Calculated properties

crystal	space group	case	theory	calculated E_gap [eV]	expt.
InAuNiSn	P3m1, No. 156	-0.75% isotropic strain within the (112̄0) plane	HSEsol+SOC	0.00	-
magnesium telluride	R3̄m, No. 166	uniaxially strained by -2% along [112̄0]	TASK	3.60	unstrained MgTe (F-43m): band gap 3.67 eV (2 K)
K₂HgSe	Fm3̄m, No. 225	-	r2SCANh	2.63	-
TiPt₂Se₃Te₃	P3m1, No. 156	constrained to the HfPt₂Se₃Te₃ lattice	LDA	0.00	-
SrCo₂CuO₄	P4/mmm, No. 123	-	optB88-vdW+U	0.00	-
Ta₂CSn	R3̄m, No. 166	-	HSE06	0.00	-
Sr₃Ga₂As₄	C2/c, No. 15	-	HISS	1.63	-
Cu₂ZnGeS₃Te	Cm, No. 8	[001]–[010] shear strain: +3%	HISS+SOC	1.73	-